crystal, space group, system, method, result, experiment
La8Bi3Sb3, C2, -, r²SCAN, mean atomic volume 34 Å^3/atom, -
gadolinium aluminum garnet (Gd3Al5O12), -, interstitial P atom (P_i), r²SCAN, volume change on inserting one P atom 29.0 Å3; ΔM_tot of the cell on adding one P atom 1 μB, -
Cu8Ag, I4/mmm, (110) surface, r²SCAN, surface energy σ 1.5 J/m², -
ZrGeTe4, Cmc21, -, HSE, theoretical band gap 0.8 eV, "optical gap = 0.5 eV (roughly, an indirect gap, at room temperature, from a Tauc plot, on bulk flakes)"